With GGA-PBE, we obtain for Li substituting for Na in K2NaAlF6 (Fm-3m) (1 in 4) a calculated largest eigenvalue gap in the neighborhood of the Fermi level of 6.952 eV and a calculated E_gap (HOMO-LUMO) of 6.952 eV.

In experiments on bulk LaSe (NaCl type, Fm-3m), the band gap is 0 eV (a metal, no gap). With GGA-PBEsol, we obtain for the (110) surface plane of rock-salt LaSe (Fm-3m) (12.7 Å thick) a calculated energy band gap of 0.0 eV.

With GGA-PBEsol, we obtain for a neutral Nb-on-Li antisite defect (NbLi) in ilmenite LiNbO3 (supercell of 40 atoms) a net spin magnetisation per cell of 1.991 μB.

With LDA, we obtain for triclinic Ta2NbWO8 (P-1) (remark: doubtful: it includes the strain energy of another functional's geometry) an excess enthalpy over a mechanical mixture of C2/m Nb3WO8 and C2/m Ta3WO8 of -6.563 meV/atom.

Experiment gives bulk NaSb (monoclinic, P21/c) a band gap of 0.8 eV (approximate). Calculations on the (001) surface plane of monoclinic NaSb (P2_1/c) (16.7 Å thick) with HSE06@PBE yield a calculated minimum direct band gap of 1.214 eV.

With GGA-PBEsol, we obtain for orthorhombic PtNiSi (Imm2) (biaxially strained by +3% in the (110) plane) a cell length a of 3.727 angstrom, a b of 3.990 angstrom and a c-axis lattice parameter of 5.642 angstrom.

Calculations on the (11-20) surface plane of trigonal Ga2AlP3 (P3m1) (3.9 Å thick) with PBE+D3 yield a calculated energy band gap of 2.0 eV.

With r2SCAN+rVV10, we obtain for a neutral Se-on-W antisite (site 2 of 2) in W3MoSe8 (P-6m2) (36-atom cell, from the pure elements) (remark: doubtful: it includes the strain energy of another functional's geometry) an energy of formation of 5.0 eV.

With LDA, we obtain for the (100) surface of Ge2SiC (Pmn21) (6.2 Å film) a work function of 4.5 eV.

Calculations on tetragonal Sr2ZrTiO6 (P4/m) with GGA-PBEsol yield a calculated energy band gap of 2.3 eV.

With LDA, we obtain for orthorhombic Pt2In3Al (Cmmm) an average DOS within approximately ±0.4 eV of the Fermi level of 0.392 states/eV per atom.

With r²SCAN, we obtain for the (11-20) surface plane of rhombohedral KInS2 (R-3m) (5.8 Å thick) an average nearest-neighbor distance of 2.663 angstrom, a separation of the film's two opposite outermost atomic planes of 4.715 angstrom and a minimum distance between any two atoms of 2.407 angstrom.

With HSE, we obtain for a (11-20) thin film of In2PSb (thickness ≈ 9 Å, indexed as {110} in the underlying cubic cell, Bi substituted for the outermost Sb) a calculated minimum direct band gap of 1.471 eV.

Calculations on the (111) surface plane of L12-ordered Fe3Pt (8.5 Å thick) with WC yield a net magnetization of 2.1 μ_B/atom.

Experimentally, the (110) surface of ZnSe (F-43m) has an electron affinity of 4.12 eV ((110) face, photoemission ionisation energy minus band gap). With GGA-PBE, we obtain for the (110) surface plane of zinc-blende ZnSe (18.3 Å thick) an electron affinity χ of 4.2 eV.

Calculations on 2H delafossite AgAlO2 with PW91 (remark: doubtful: it includes the strain energy of another functional's geometry) yield a heat of formation of -2.1 eV/atom.

Calculations on rhombohedral CaSiGe (R3m) with r²SCAN yield a cell length a of 3.901 angstrom, a c-axis lattice parameter of 15.80 angstrom, a mass per unit volume of 3.368 g/cc, an average nearest-neighbor distance of 2.680 angstrom and a minimum distance between any two atoms of 2.475 angstrom.

Calculations on P substituting for C in a sheet of C (1 in 32) with r2SCAN+D3(BJ) yield an electron affinity χ of 4.1 eV.

Calculations on the (11-20) surface of CoAl (R-3m) (8.0 Å film) with PET-OMat-S (machine-learned potential) yield a specific surface energy of 1.9 J m⁻².

With GGA-PBE, we obtain for rhombohedral Mg2SnGeO6 (R3) a heat of formation of -2.1 eV/atom.

Calculations on a free-standing 2D crystal of rhombohedral In2SeS (R3m) (number of layers: 4) with PBE+D3(BJ) yield a calculated energy band gap of 0.8 eV.

Calculations on substitutional Al on the Mn site (AlMn) in orthorhombic MnSiO4 (Cmmm) (1 out of 6) with GGA-PBE yield a ΔE_sub of -2.2 eV.

With LDA, we obtain for the (010) surface plane of orthorhombic CoFe (Cmmm) (8.0 Å thick) a net magnetization of 2.2 μ_B/atom.

Calculations on orthorhombic In3PAsSb (Imm2) with PW91 yield a calculated energy band gap of 0.0 eV.

With RPBE, we obtain for the (101) surface plane of tetragonal Ir2Cu (I4/mcm) (5.3 Å thick) an average DOS within approximately ±0.2 eV of the Fermi level of 1.204 states/eV per atom.

Calculations on a sheet of W2S3Se (Pmn21) (2 layers) with LDA yield a calculated minimum direct band gap of 1.462 eV.

Calculations on the (11-20) surface plane of trigonal CdZnTe2 (P3m1) (6.8 Å thick) with HSE06@PBE yield an ionization energy of 5.9 eV.

With HSE06@PBE, we obtain for the (100) surface plane of orthorhombic B3N2P (Imm2) (5.5 Å thick) a calculated energy band gap of 2.8 eV.

Calculations on trigonal MgCdZnO3 (P3m1) with HSEsol yield a calculated largest eigenvalue gap in the neighborhood of the Fermi level of 1.789 eV and a calculated E_gap (HOMO-LUMO) of 1.789 eV.

Calculations on hexagonal TaP (P-6m2) with MACE-MPA-0 (machine-learned potential) yield an atomic volume of 15 Å³ per atom.

Calculations on tetragonal RhNiAl2 (P4/mmm) with GGA-PBEsol yield a heat of formation of -0.9 eV/atom.

With LDA+U, we obtain for orthorhombic ZrTi3O8 (C222) an atomic volume of 12 Å³ per atom.